CdH2 (space group P42/mnm) by DFT-PBEsol => calculated min. direct gap 1.715 eV
orthorhombic AuIF6 (space group Immm) by optB88-vdW => calculated min. direct gap 1.547 eV
orthorhombic MoRu3 (space group Pmm2), +2% uniaxial strain along [010] by DFT-r2SCAN => V/N 14.2 A^3/atom
trigonal Mn2Fe3Al4 (space group P-3m1), at 12 GPa by DFT-PBEsol => magnetic moment per atom 0.64 Bohr magnetons per atom
cubic Y3Tl (space group Pm-3m), -0.75% biaxial strain in the (111) plane by DFT (LDA) => wavenumber of the lowest-lying optical phonon at the Brillouin zone centre (negative if imaginary) 87.26 cm^-1
In2Ga2SeTe3 (space group R3m), -3.6% biaxial strain in the (0001) plane by DFT-r2SCAN => strain perpendicular to the (0001) plane 2.941 %
tetragonal MnN (space group I4/mmm), +2% biaxial strain in the (100) plane, other dimensions held by DFT-r2SCAN => near-Fermi-level density of states (DOS, window half-width ≈ 0.4 eV) 0.301 states/eV per atom, maximum site-projected spin moment 3.546 μ_B, strain energy 11.58 meV/atom, mean in-plane stress σ∥ (positive = tensile) 9.582 GPa [experiment: unstrained MnN (θ, tetragonally distorted rocksalt, I4/mmm): ordered moment 3.3 μB (for Mn, 298 K, neutron powder diffraction)]
Al6C3N2 (space group R-3m), -0.5% uniaxial strain along [1-100] by DFT-PBEsol => V/N 11.2 A^3/atom [experiment: unstrained Al6C3N2 (R-3m): volume 11.08 Å³/atom (diffraction)]
tetragonal NaAlSe2 (space group I4/mcm) by DFT-PBEsol => unit-cell parameter a 7.540 angstrom, c lattice constant 6.308 angstrom, mass per unit volume 3.851 g/cc, nearest-neighbor distance averaged over all atoms 2.602 angstrom [experiment: a = 7.76, c = 6.16 Å (diffraction cell quoted from ICSD 44704)]
hexagonal HfPt6Ge6 (space group P6/mmm) by LDA (VWN) => near-Fermi-level density of states (DOS, window half-width ≈ 0.4 eV) 0.582 states/eV per atom
triclinic C16H11N3 (space group P-1), at 2 GPa by HSE06+D3 => unit-cell parameter a 8.203 angstrom, cell length b 8.313 angstrom, c lattice constant 8.604 angstrom, mass per unit volume 1.567 g/cc, nearest-neighbor distance averaged over all atoms 1.157 angstrom, smallest first-neighbour distance of hydrogen 1.076 angstrom
tetragonal LiNi2Al (space group P4/mmm) by SevenNet-l3i5 (machine-learned potential) (remark: without LO-TO splitting) => highest optical phonon frequency at Γ 492 cm^-1
tetragonal Ni7Ga (space group I4/mmm) by DFT-PBEsol => magnetic moment per atom 0.32 Bohr magnetons per atom
Na2TlInBr4 (space group P-1) by PET-MAD-S 1.6 (machine-learned potential) => V/N 31.9 A^3/atom
monoclinic Pd6NiIn2 (space group C2/m) by PET-OMat-S (machine-learned potential) (remark: without LO-TO splitting) => highest optical phonon frequency at Γ 189 cm^-1
monoclinic Pt2MoS6 (space group C2/m) by DFT-HSE06 => maximum site-projected spin moment 1.596 μ_B
rhombohedral HfTa2NbC3 (space group R3m) by BEEF-vdW => near-Fermi-level density of states (DOS, window half-width ≈ 0.2 eV) 0.665 states/eV per atom
orthorhombic CoPdCu (space group Imm2) by DFT-PBEsol => near-Fermi-level density of states (DOS, window half-width ≈ 0.2 eV) 1.206 states/eV per atom, mean Fermi speed 2.406 10⁵ m/s, spin polarisation in the vicinity of the Fermi level -76.15 %, maximum site-projected spin moment 1.805 μ_B
SrCaCoMoO6 (space group P4/n) by DFT-HSE06 => magnetic moment per atom 0.30 Bohr magnetons per atom
monoclinic C12H6N2O2S2 (space group P21/c), at 2 GPa by rSCAN => calculated min. direct gap 1.017 eV
monoclinic Zr4CoNiGe2Si2 (space group Cm) by DFT-PBEsol => heat of formation -0.94 eV atom⁻¹
PdAg2Se (space group Cmcm), -2.25% biaxial strain in the (001) plane by DFT-r2SCAN => near-Fermi-level density of states (DOS, window half-width ≈ 0.2 eV) 0.118 states/eV per atom, strain energy 6.456 meV/atom, mean in-plane stress σ∥ (positive = tensile) -2.465 GPa
rhombohedral COTe (space group R3m) by r2SCAN+D3(BJ) => wavenumber of the lowest-lying optical phonon at the Brillouin zone centre (negative if imaginary) 77.83 cm^-1
Pt2SSeTe2 (space group R3m) by PBEsol+SOC => calculated band gap 0.00 eV
orthorhombic NbNiSi (space group Imma) by optB88-vdW => calculated band gap 0.00 eV
triclinic C11H17NO3 (space group P1), at 2 GPa by DFT (LDA) => calculated min. direct gap 4.086 eV
rutile SnO2 (space group P42/mnm), +2.25% shear strain between [110] and [001] by PET-OMat-S (machine-learned potential) => strain energy 1.736 meV/atom, τ_shear 1.938 GPa
monoclinic PtAuO2 (space group P2/m), -1% uniaxial strain along [001] by DFT-HSE06 => near-Fermi-level density of states (DOS, window half-width ≈ 0.2 eV) 0.085 states/eV per atom
orthorhombic Pt10PbGe (space group Pmmm) by HISS => near-Fermi-level density of states (DOS, window half-width ≈ 0.4 eV) 0.512 states/eV per atom
trigonal Nb2MoReSe8 (space group P3m1), -2% biaxial strain in the (0001) plane by rev-vdW-DF2 => near-Fermi-level density of states (DOS, window half-width ≈ 0.4 eV) 0.558 states/eV per atom
C5FeO5 (space group C2/c), at 1 GPa by r2SCAN+D3(BJ) => V/N 13.9 A^3/atom [experiment: C5FeO5 (C2/c) at ambient pressure: volume 16.01 Å³/atom (diffraction)]
trigonal W2ZrS5Te (space group P3m1) by vdW-DF2 (remark: doubtful: it includes the strain energy of another functional's geometry) => heat of formation -0.79 eV atom⁻¹